Calculated properties

SnAgBaNaS<sub>4</sub> (space group I-4) was studied in r2SCAN+D3(BJ), where its volume per atom equals 25 Å³ per atom.
Within DFT-LDA, Au3AsSe4 (space group P-43m) (on the lattice of Ag3AsSe4) is found to have a DOS within ~0.2 eV of E<sub>F</sub> of 0.611 states/eV per atom.
SnPd (space group P6<sub>3</sub>/mmc) was studied in r2SCAN meta-GGA (remark: without LO-TO splitting), where its highest optical phonon frequency at Γ equals 210 cm^-1.
Pt was studied in HISS, where its DOS within ~0.2 eV of E<sub>F</sub> equals 1.336 states/eV per atom and its mean carrier speed at the Fermi energy equals 5.248 10⁵ m/s.
As measured, SiO2 (amorphous, fused silica) has a band gap of 9.0 eV (298 K). Within HSE06 hybrid DFT, α-cristobalite SiO<sub>2</sub> (space group P4<sub>1</sub>2<sub>1</sub>2) is found to have a calculated band gap E<sub>g</sub> of 7.4 eV.
AlIn<sub>3</sub>As<sub>3</sub>Sb (space group Pmm2) was studied in HSE06 hybrid DFT (remark: without LO-TO splitting), where its highest optical phonon frequency at Γ equals 332 cm^-1.
When Si0.5Ge0.5 (diamond-type random alloy, Fd-3m) is measured, the highest zone-centre phonon is 490 cm⁻¹ (film, 300 K, Raman scattering). Within Tersoff (force field), ordered Si<sub>0.5</sub>Ge<sub>0.5</sub> (space group P6<sub>3</sub>mc) (under biaxial strain of +0.5% in the (10-10) plane) (remark: without LO-TO splitting) is found to have a highest optical phonon frequency at Γ of 445 cm^-1.
Within DFT-LDA, InZnAsSe (space group R3m) ((0001) plane strained biaxially by +1%, remaining dimensions unchanged) (remark: doubtful: the result may owe much to the strain of another method's geometry) is found to have a calculated band gap E<sub>g</sub> of 0.0 eV.
ZnAu<sub>3</sub> (space group Cmmm) (lattice parameters set to Au<sub>3</sub>Ag values) was studied in HSE06 hybrid DFT (remark: doubtful), where its mean carrier speed at the Fermi energy equals 13.16 10⁵ m/s.
Al<sub>5</sub>Pt<sub>4</sub>Ir (space group P4/m) was studied in HSE12s+SOC (remark: doubtful), where its DOS within ~0.2 eV of E<sub>F</sub> equals 0.260 states/eV per atom.
Rh<sub>2</sub>RuCuHf<sub>8</sub> (space group I4/mmm) was studied in DFT (PBEsol), where its c<sub>33</sub> equals 209.8 GPa, its c<sub>44</sub> equals 81.07 GPa, its VRH Poisson's ratio equals 0.311, its longitudinal acoustic velocity (polycrystalline average) equals 4.221 km s⁻¹, its isotropic aggregate V<sub>S</sub> equals 2.209 km s⁻¹ and its Debye temperature from elastic wave velocities equals 280.1 K.
CuSi (space group Immm) (at a pressure of 2.5 GPa) was studied in DFT (PBEsol), where its volume per atom equals 13 Å³ per atom.
In experiments on unstrained BS (rhombohedral layered r-BS, R-3m), the band gap is 3.1 eV (powder, 300 K, UV-visible absorption spectroscopy). Within HSE06+D3, BS (space group Fmm2) (lattice parameters set to BSe values) is found to have a calculated band gap E<sub>g</sub> of 2.6 eV.
Nb<sub>3</sub>MoC<sub>2</sub>N<sub>2</sub> (space group P4/mmm) was studied in DFT (PBEsol) (remark: without LO-TO splitting), where its highest optical phonon frequency at Γ equals 604 cm^-1.
Experimentally, ZnTe (P63mc) has a band gap of 2.3 eV (nanostructure, micro-photoluminescence of single nanowires at room temperature). wurtzite ZnTe (space group P63mc) (+3.38% shear strain between [0001] and [1-100]) was studied in GW (G0W0 from r2SCAN), where its calculated band gap E<sub>g</sub> equals 2.5 eV.
In<sub>2</sub>Cu<sub>4</sub>TiZr (space group P4/mmm) was studied in DFT (PBEsol), where its minimum optical phonon frequency ω<sub>min</sub> at the Γ point (imaginary modes negative) equals 53.81 cm^-1, its ab-plane electron-phonon resistivity at room temperature equals 19.51 μΩ·cm, its c-axis resistivity due to electron-phonon scattering at room temperature equals 18.55 μΩ·cm, its electron-phonon coupling constant λ equals 0.297 and its average distance an electron travels between collisions at room temperature equals 7.009 nm.